With r2SCAN, we obtain for CuMoSe4 (space group P1) (P1 order with 67% unlike pairs) (remark: doubtful: a label or description may not fit the structure that was computed) an atomic volume of 20.3 A^3/atom.

Calculations on CdB2O3F2 (space group P31m) with rev-vdW-DF2 yield an atomic volume of 9.4 A^3/atom.

With BEEF-vdW, we obtain for PdCuSbSeS (space group Cmc21) an atomic volume of 21.2 A^3/atom.

Calculations on Sn5Ge6C (space group P3m1) with GFN1-xTB (tight binding) yield an atomic volume of 25.9 A^3/atom.

With PBEsol, we obtain for ScCu4Cd (space group F-43m) an atomic volume of 14.0 A^3/atom.

Calculations on orthorhombic Ag2ZnSnS4 (silver zinc tin sulfide) (space group Ama2, No. 40) with PBEsol yield an atomic volume of 22.3 A^3/atom.

With HSE06+D3, we obtain for monoclinic C2H10N2OSe3W (space group P21/c, No. 14) an atomic volume of 12.5 A^3/atom.

Calculations on trigonal Mg2Sc2S3Te2 (space group P-3m1, No. 164) with HSE06+D3 yield an atomic volume of 26.1 A^3/atom.

Calculations on cubic LiCu3 (space group Pm-3m, No. 221) with r2SCAN yield an atomic volume of 11.5 A^3/atom.

With r²SCAN+D3(BJ)-ATM, we obtain for hexagonal V2CSb (space group P63/mmc, No. 194) (biaxially strained by +1.5% in the (0001) plane) an atomic volume of 13.6 A^3/atom.

With PBEsol, we obtain for monoclinic AgCu (space group P21/m, No. 11) (under uniaxial strain of +0.75% in the [001] direction) an atomic volume of 14.1 A^3/atom.

With vdW-DF3-opt1, we obtain for tetragonal VAs2 (vanadium diarsenide) (space group I4/mmm, No. 139) an atomic volume of 15.4 A^3/atom.

Calculations on monoclinic ordered In0.75Al0.25Sb (space group Cm, No. 8) with r2SCAN yield an atomic volume of 33.7 A^3/atom.

With PET-MAD-S 1.6+D3(BJ) (machine-learned potential), we obtain for triclinic C4H5N3O2 (space group P1, No. 1) (at 6 GPa) an atomic volume of 7.6 A^3/atom. Experiment gives C4H5N3O2 (P1) at ambient pressure a volume of 9.69 Å³/atom (105 K, diffraction).

Calculations on hexagonal LiCuSe (space group P63/mmc, No. 194) with vdW-DF3-opt2 yield an atomic volume of 16.6 A^3/atom.

Calculations on monoclinic RuTaO4 (space group P2/c, No. 13) with SevenNet-l3i5 (machine-learned potential) yield an atomic volume of 11.4 A^3/atom.

With r2SCAN, we obtain for trigonal WSi2C3 (space group P3m1, No. 156) (at 6 GPa) an atomic volume of 10.9 A^3/atom.

Calculations on Mo2GaC MAX phase (space group P63/mmc) (-0.8% uniaxial strain along [0001]) with PET-MAD-S 1.6 (machine-learned potential) yield an atomic volume of 13.3 A^3/atom.

With EAM (force field), we obtain for Co5PtPdNi3 (space group Amm2) an atomic volume of 11.7 A^3/atom.

Calculations on orthorhombic MoZn2 (space group Cmcm, No. 63) with PBEsol yield an atomic volume of 14.3 A^3/atom.

Calculations on monoclinic Na2BaSrB2O6 (space group C2/m, No. 12) (ordered, space group C2/m, 60% unlike pairs) with SevenNet-l3i5 (machine-learned potential) yield an atomic volume of 13.4 A^3/atom.

With PBEsol, we obtain for tetragonal Cs2La2Bi2S (space group I4/mmm, No. 139) an atomic volume of 42.2 A^3/atom.

Calculations on Th3P4-type La3Te4 with LDA yield an atomic volume of 30.1 A^3/atom. When La3Te4 (I-43d) is measured, the volume is 31.79 Å³/atom (diffraction).

With PBEsol, we obtain for tetragonal Ni5PbGe (space group P4/mmm, No. 123) an atomic volume of 13.1 A^3/atom.

Calculations on tetragonal Ti2AlCN2 (space group I4mm, No. 107) (at 8 GPa) with PBEsol yield an atomic volume of 9.0 A^3/atom.

Calculations on CsSrCO3F (space group P-6m2) (-1% biaxial strain in the (11-20) plane) with HSE06 yield an atomic volume of 17.6 A^3/atom.

With rev-vdW-DF2, we obtain for monoclinic PdSnS2Te (space group C2/m, No. 12) an atomic volume of 26.0 A^3/atom.

Calculations on trigonal Pb4CGe3 (space group P3m1, No. 156) with MS1 yield an atomic volume of 27.0 A^3/atom.

Calculations on blue gold (AuIn2) (under uniaxial strain of -0.75% in the [111] direction) with PET-MAD-S 1.6 (machine-learned potential) yield an atomic volume of 23.6 A^3/atom. Measurements on unstrained AuIn2 (Fm-3m) find a volume of 22.91 Å³/atom (diffraction).

With PET-OMat-S (machine-learned potential), we obtain for orthorhombic GaAlSbAs (space group Pmm2, No. 25) an atomic volume of 26.8 A^3/atom.

Calculations on Pb5SnS5Te (space group P3m1) with r2SCAN yield an atomic volume of 29.0 A^3/atom.

With r2SCAN, we obtain for tetragonal ScNiBi2 (space group P4/nmm, No. 129) (at 1.5 GPa) an atomic volume of 21.9 A^3/atom.